Computed values

DFT-r2SCAN predicts that SrSnSiS4 (P21/m) has a formation energy from the elements of -1.17 eV/atom.
DFT-r2SCAN predicts that LaPd (Cmcm) has a λ$_{dip}$ (reflectance) of 460 nm and a dip reflectance of 38 %.
DFT-HSE06 gives K$_2$Pb$_2$Te$_2$S (C2/m) a calculated bandgap of 1.22 eV.
DFT-HSE06 gives Sc$_2$BiP (P6$_3$/mmc) a calculated bandgap of 0.00 eV.
DFT-r2SCAN gives SrAu$_2$Ge$_2$ (P4/nmm) a V$_{zz}$(Sr) of 1.62 ×10²¹ V/m², a η of the EFG at Sr of 0.00, a Sr NQCC (absolute value) of 11.9 MHz and a highest Sr NQR frequency of 1.99 MHz.
DFT-r2SCAN gives Sc$_2$Mg$_3$Hf$_2$ (Cmmm) an intraband plasma frequency of 2.72 eV, an rms Fermi velocity ⟨v_F²⟩^(1/2) of 2.69 ×10⁵ m/s, a ρ$_0$ × λ of 20.4 ×10⁻¹⁶ Ω m², a ħω_p,min of 1.99 eV, a largest principal plasma frequency of 3.03 eV and a ρλ product along the best axis of 16.9 ×10⁻¹⁶ Ω m².
DFT-r2SCAN predicts that juangodoyite Na$_2$Cu(CO$_3$)$_2$ has a m*$_h$,b of 2.4 m_0, a hole mass m$_h$ at 7 degrees from [101] of 3.4 m_0 and a hole mass m$_h$ at 12 degrees from [10$\bar{1}$] of 6.2 m_0.
DFT-r2SCAN predicts that CeNi2 (Fd-3m) has a volume of 15.1 Å³ per atom. As measured, it has a volume of 15.87 Å³/atom (diffraction).
r²SCAN+SOC gives Rb$_2$LiAlSb$_2$ (Ibam) a valence-band spin-splitting energy of 0.00 meV, a VB spin-splitting coefficient α of 0.00 eV Å, a conduction-band spin splitting of 0.00 meV and a spin-splitting parameter α of the conduction band of 0.00 eV Å.
r²SCAN+rVV10 predicts that GaAl$_2$SnSe$_6$ (C2/c) has an electron effective mass along an axis tilted 12 degrees from [10$\bar{1}$] of 0.97 m_0, an electron effective mass along an axis tilted 26 degrees from [101] of 2.6 m_0 and an electron effective mass m$_e$* along the b direction of 3.6 m_0.
DFT-r2SCAN predicts that LaAm$_5$N$_6$ (C2/m) has an orbital-resolved DOS at E$_F$ for La 5d (eV⁻¹ per La atom) of 0.17, an orbital-resolved DOS at E$_F$ for La 4f (eV⁻¹ per La atom) of 0.031, an orbital-resolved DOS at E$_F$ for Am 6d (eV⁻¹ per Am atom) of 0.19, an orbital-resolved DOS at E$_F$ for Am 5f (eV⁻¹ per Am atom) of 1.45 and an orbital-resolved DOS at E$_F$ for N 2p (eV⁻¹ per N atom) of 0.14.
DFT-r2SCAN predicts that IrAu3Zn6 (P21/m) has a d$_{NN}$(Ir–Zn) of 2.56 Å, a nearest-neighbour spacing d(Zn–Zn) of 2.62 Å and a d$_{NN}$(Au–Zn) of 2.66 Å.